[DFT (LDA)] CuAuSn [I4/mmm], neutral Au vacancy, 30-atom cell, from the pure elements (remark: doubtful: it includes the strain energy of another functional's geometry): defect formation enthalpy ΔHf = 1.25 eV
[DFT (PBEsol)] Ba-Ca compound Ba₂Ca₅ [C2/m], (100) surface plane, 6.6 Å film: N(E) within ~0.2 eV of EF = 1.712 states/eV per atom
[SCAN] ordered Hf₀.₂₅Ti₀.₂₅Zr₀.₅O₂ [I4̄2m], neutral antisite titanium on the zirconium sublattice (Ti_Zr), 24-atom cell: calculated largest eigenvalue gap in the neighborhood of the Fermi level = 3.533 eV, calculated E_gap (HOMO-LUMO) = 3.533 eV
[rev-vdW-DF2] NbWSe₂Te₂ [P3m1]: a-axis lattice constant = 3.488 Å, c = 13.41 Å
[DFT (PBEsol)] TlVO₃ (thallium metavanadate) [Pbcm], (010) surface plane, 16.4 Å film: ⟨dNN⟩ = 1.889 Å, slab thickness between the outermost nuclei = 15.77 Å, minimum interatomic distance = 1.607 Å
[DFT (r2SCAN)] Mo3CrN4 [P-6m2], neutral H interstitial, 32-atom cell: N(E) within ~0.4 eV of EF = 0.543 states/eV per atom
[DFT (LDA)] sodium bismuth selenide (NaBiSe₂) [Fd3̄m], (001) surface plane, 6.0 Å film (remark: doubtful: it includes the strain energy of another functional's geometry): surface formation energy = 0.34 J m-2
[DFT (PBE)] scandium indium nitride (Sc₂InN₃) [C2/m], (100) surface plane, 4.7 Å film: work function φ = 3.94 eV
[DFT (r2SCAN)] YScSi₂O₇ [C2], aluminum-on-silicon substitution (Al_Si), 1 in 6: a-axis lattice constant = 6.660 Å, b = 8.793 Å, c = 4.741 Å, average distance from the dopant site to its 4 nearest neighbors = 1.746 Å, ΔV_atom/V_atom = 1.658 %
[CHGNet 0.3.0+D3(BJ) (machine-learned potential)] MoSSe [P3̄m1], 2D sheet, 2 layers: energy of cleavage = 0.50 J m-2
[DFT (PBEsol)] Sn₇PbS₂Se₂Te₄ [P1]: average distance d_avg from Sn to the 6 nearest atoms = 3.039 Å
[PET-OMat-S (machine-learned potential)] alpha-titanium: atomic volume = 17.3 Å³/atom [measured: volume = 17.64 Å³/atom (diffraction)]
[DFT (PBEsol)] NiSi, (001) film, about 11 Å thick, with Co for the outermost Ni: work function φ = 4.56 eV
[DFT (PBEsol)] InGaNAs [R3m], neutral In-on-Ga antisite, 28-atom cell, from the pure elements (remark: doubtful): defect formation enthalpy ΔHf = -0.23 eV
[DFT (PBEsol)] Ga₂NP [P3m1], (112̄0) surface plane, 5.3 Å film: CBM depth below vacuum = 4.49 eV
[DFT (LDA)] Cu-Al compound Cu₂Al₃ [P3̄m1], (101̄0) surface plane, 14.4 Å film: N(E) within ~0.2 eV of EF = 0.335 states/eV per atom
[HSE06@PBE] HfPt₂SSe₅ [Cm], 2D sheet, 1 layer: calculated bandgap = 1.31 eV
[PBE+D3] alpha-AgF2 [Pbca], sheet, 1 layer: energy of cleavage = 0.69 J m-2
[DFT (PBE)] ordered Mg₃As₁.₅P₀.₅ [R3̄m] (remark: doubtful: it includes the strain energy of another functional's geometry): ΔE_mix vs. Pn3̄m Mg₃P₂ and Pn3̄m Mg₃As₂ = 1.101 meV atom⁻¹
[RPBE] NbP (niobium phosphide) [I4₁md] (remark: doubtful): calculated E_gap (HOMO-LUMO) = 0.059 eV
[PET-MAD-S 1.6 (machine-learned potential)] alpha-potassium borohydride [F4̄3m], (110) surface plane, 11.9 Å film: surface formation energy = 0.29 J m-2
[LDA (VWN)] A-type yttria [P3̄m1], (0001) surface plane, 5.8 Å film: calculated minimum direct energy gap = 4.008 eV [measured: bulk Y2O3 (Ia-3): band gap = 5.6 eV (approximate value)]
[DFT (PBEsol)] ferroelectric LiNbO3 [R3c], (11-20) surface, 7.7 Å film: surface formation energy = 1.21 J m-2
[hybrid DFT (HSE06)] ordered K₀.₅Na₀.₅H [P4/mmm], (110) surface plane, 15.4 Å film: calculated minimum direct energy gap = 3.939 eV